| Compound | Symmetry | System | expt. | Theory | Remark | Result |
|---|---|---|---|---|---|---|
| TaNbSb$_2$ | Imm2, no. 44 | - | - | DFT (r2SCAN) | doubtful: it includes the strain energy of another functional's geometry | E$_f$ -0.10 eV per atom |
| Cd$_2$ZnS$_3$ | P3m1, no. 156 | (11$\bar{2}$0) surface, 4.1 Å slab | - | HSE06+D3(BJ) | - | ionization potential (IP) 6.71 eV |
| Ag | Fm-3m | - | - | DFT (PBE) | doubtful: the k-mesh, or the interpolation on it, may be too coarse | mean density of states in a window of roughly ±0.4 eV centred on E$_F$ 0.315 states/eV per atom |
| FeCoNi | Imm2, no. 44 | (010) surface, 7.0 Å slab | - | PET-OMat-S (machine-learned potential) | - | γ$_{surf}$ 2.48 J/m^2 |
| rhombohedral tungsten disulfide | - | isolated sheet, 2 ML | - | r2SCAN+D3(BJ)-ATM | - | cleavage energy E$_{cl}$ 0.33 J/m^2 |
| PtTe | R$\bar{3}$m, no. 166 | phosphorus replacing tellurium (P$_{\mathrm{Te}}$), +1% equibiaxial strain parallel to (0001), P doping level 12.5% | - | DFT (PBE) | - | mean density of states in a window of roughly ±0.4 eV centred on E$_F$ 0.459 states/eV per atom |
| Cr$_2$Cl$_3$Br$_3$ | R3, no. 146 | isolated sheet, 2 ML | - | DFT (LDA) | - | net magnetization 0.75 μB per atom |
| CaZn$_2$AsBi | P3m1, no. 156 | neutral zinc vacancy (V$_{\mathrm{Zn}}$) (4-fold site), 30-atom host supercell, chemical potentials taken from the elemental phases | - | DFT (PBE) | - | ΔE$_f$ 0.26 eV |
| TiSiC$_2$ | P3m1, no. 156 | (11$\bar{2}$0) surface, 9.7 Å slab | - | SevenNet-l3i5 (machine-learned potential) | - | γ$_{surf}$ 1.59 J/m^2 |
| RuWO$_5$ | Pmma, no. 51 | tantalum replacing tungsten (Ta$_{\mathrm{W}}$), substitution level 1/4 | - | DFT (r2SCAN) | - | lattice parameter a 6.906 angstrom; lattice parameter b 3.741 angstrom; length of lattice vector c 6.236 angstrom; mean distance between the dopant and its 5 nearest neighbours 1.950 angstrom; ΔV$_{atom}$/V$_{atom}$ 0.667 % |
| SnBiSbTe4 | R3m | sheet, 2 layers | - | rVV10 | - | mean NN distance 3.137 angstrom; distance between the outermost atomic planes 25.44 angstrom; mean interlayer distance 14.11 angstrom |
| Ti2CN | R-3m | (10-10) surface, 3.5 Å film | - | DFT (PBEsol) | - | vacuum work function 3.29 eV |
| ScGe$_2$NbO$_8$ | I$\bar{4}$, no. 82 | neutral oxygen vacancy (V$_{\mathrm{O}}$) (site 2 of 2), 24-site supercell | - | r2SCANh | - | theoretical maximum bandgap in the neighbourhood of the Fermi energy 2.853 eV; theoretical gap between the highest occupied and lowest unoccupied levels 2.853 eV |
| VSnS$_4$ | P2/m, no. 10 | isolated sheet, layer count 1 | - | PBE+D3(BJ) | - | mean NN distance 2.414 angstrom; distance between the outermost atomic planes 2.894 angstrom; lattice parameter a 3.427 angstrom; lattice parameter b 6.228 angstrom |
| In$_6$TeSe$_2$S$_3$ | Cm, no. 8 | isolated sheet, layer count 1 | - | r2SCAN+D3(BJ) | doubtful: it includes the strain energy of another functional's geometry | cleavage energy E$_{cl}$ 0.24 J/m^2 |
| Ge2Si3 | P-1 | Sb substituting for Si (next to 3 Ge and 1 Si), 1 in 18 | - | DFT (PBEsol) | - | lattice parameter a 3.945 angstrom; lattice parameter b 5.533 angstrom; length of lattice vector c 10.42 angstrom; mean distance between the dopant and its 4 nearest neighbours 2.615 angstrom; ΔV$_{atom}$/V$_{atom}$ 1.727 % |
| TaNb2CN2 | Immm | - | - | DFT (LDA) | - | mean atomic volume 10.5 Å^3/atom |
| alpha-PbO2-type tin dioxide | Pbcn, no. 60 | (001) surface, 13.1 Å slab | SnO2 (P42/mnm): electron affinity 4.5 eV | DFT (LDA) | - | conduction band minimum below the vacuum level 7.01 eV |
| titanium dioxide | Pnma, no. 62 | (001) surface, 4.5 Å slab | TiO2 (P42/mnm): ionisation energy 7.57 eV (single crystal, (001) face, UPS work function plus XPS valence-band edge) | DFT (PBE) | - | ionization potential (IP) 6.38 eV |
| chalcopyrite silver indium selenide | I$\bar{4}$2d, no. 122 | (110) surface, 4.3 Å slab | - | rev-vdW-DF2 | - | conduction band minimum below the vacuum level 4.24 eV |
| HfZrN$_2$ | P$\bar{6}$m2, no. 187 | - | - | rSCAN | - | E$_f$ -1.98 eV per atom |
| WTi3Se5TeS2 | P3m1 | - | - | optB88-vdW | - | theoretical energy band gap 0.00 eV |
| red mercuric iodide | - | isolated sheet, layer count 1 | bulk HgI2 (tetragonal, P42/nmc): band gap 2.15 eV | r2SCAN+D3(BJ) | - | theoretical minimum direct energy gap 2.238 eV |
| tetragonal strontium hafnate | I4/mcm, no. 140 | - | SrHfO3 (Pnma): band gap 6.1 eV (film, spectroscopic ellipsometry) | DFT (PBEsol) | - | theoretical minimum direct energy gap 4.192 eV |